First-principles data

Task: estimate the hybrid DFT (HSE06) result for substitutional Zn on the Ag site in Ag$_{2}$GeSTe$_{2}$ in Cm, no. 8 (site fraction 1/12).
Answer: ΔE$_{sub}$ -0.40 eV

Q: What does DFT (r2SCAN) give for W substituting for Ge in alpha-quartz GeO2 in P3121 (1 in 9)?
A: The net spin magnetic moment per cell is 2 μ_B and the largest on-site spin moment is 0.909 μ_B.

Q: What does r2SCAN-L give for ordered Zr$_{0.5}$Ti$_{0.5}$Te$_{2}$ in P2/m, no. 10?
A: The DOS near E$_{F}$ (about ±0.4 eV) is 0.432 states/eV per atom.

Task: estimate the DFT (LDA) result for CdLi$_{2}$SiS$_{4}$ in I$\bar{4}$, no. 82.
Answer: calculated lowest direct band-gap energy E$_{dir}$ 3.157 eV
In experiments on CdLi2SiS4 (Pmn21), the band gap is 3.76 eV.

Task: estimate the DFT (r2SCAN) result for substitutional Sc on the Y site (next to 1 As, 2 P and 3 Te) in Y$_{8}$AsP$_{3}$Te$_{4}$ in R$\bar{3}$m, no. 166 (site fraction 1/16).
Answer: DOS near E$_{F}$ (about ±0.4 eV) 0.355 states/eV per atom

Q: What does HLE17 give for the (001) surface of Hf2Sb in I4/mmm (18.9 Å film)?
A: The work function φ is 4.21 eV.

Q: What does PET-OMAD-S (machine-learned potential) give for MgGa$_{2}$Te$_{4}$ (magnesium gallium telluride) in R$\bar{3}$m, no. 166 (remark: doubtful: it includes the strain energy of another functional's geometry)?
A: The ΔE$_{f}$ is -0.42 eV per atom.

Task: estimate the DFT (PBEsol) result for a neutral missing Ti atom in Ti$_{2}$Co$_{4}$Al$_{3}$ intermetallic in P$\bar{3}$m1, no. 164 (36 atoms per supercell, pure elements as reference).
Answer: formation energy 2.80 eV

Task: estimate the hybrid DFT (HSE06) result for neutral antisite Se on the Mg sublattice in MgSe$_{2}$ (magnesium selenide) in Pnnm, no. 58 (24-atom simulation cell, Se-rich chemical potentials) (remark: doubtful: it includes the strain energy of another functional's geometry).
Answer: formation energy 1.98 eV

Task: estimate the DFT (r2SCAN) result for a neutral missing La atom (11-fold site) in La$_{2}$CoGe$_{2}$ (lanthanum cobalt germanide) in C2/m, no. 12 (30-atom simulation cell).
Answer: average outward breathing displacement of the defect's nearest neighbours 0.050 Å and maximum atomic displacement in the host lattice 0.201 Å

Q: What does DFT (LDA) give for a (010)-oriented ordered Hg$_{0.5}$Zn$_{0.5}$S surface in Pna2$_{1}$, no. 33 (slab thickness = 15.9 Å)?
A: The CBM depth below vacuum is 4.99 eV.

Task: estimate the DFT (PBEsol) result for the (100) facet of TlNi$_{3}$O$_{6}$ (thallium nickel oxide) in C2/m, no. 12 (slab thickness = 9.4 Å).
Answer: calculated band gap 0.00 eV

Q: What does DFT (r2SCAN) give for the (0001) facet of Mg$_{2}$Ga intermetallic in P6$_{3}$/mmc, no. 194 (slab thickness = 7.2 Å) (remark: doubtful)?
A: The DOS near E$_{F}$ (about ±0.2 eV) is 0.467 states/eV per atom.

Q: What does PET-OMat-S (machine-learned potential) give for NbNi$_{2}$Al$_{3}$ intermetallic in P4/mmm, no. 123?
A: The Voigt–Reuss–Hill shear modulus is 81.64 GPa, the modulus of elasticity (Hill average) is 208.4 GPa, the c$_{11}$ is 258.6 GPa, the c$_{12}$ is 89.15 GPa, the c$_{13}$ is 126.0 GPa and the c$_{33}$ is 200.5 GPa.

Q: What does hybrid DFT (HSE06) give for the (100) facet of Co$_{2}$PtNi$_{3}$Al$_{6}$ intermetallic in P2/m, no. 10 (slab thickness = 12.2 Å)?
A: The calculated band gap is 0.00 eV.

Q: What does SevenNet-0 (machine-learned potential) give for substitutional Zn on the B site (next to 3 As and 1 P) in B$_{4}$NP$_{2}$As in Cm, no. 8 (site fraction 1/16) (remark: doubtful: it relaxed to a cell whose proportions differ from the given one's by over 8%)?
A: The ΔE$_{sub}$ is 1.00 eV.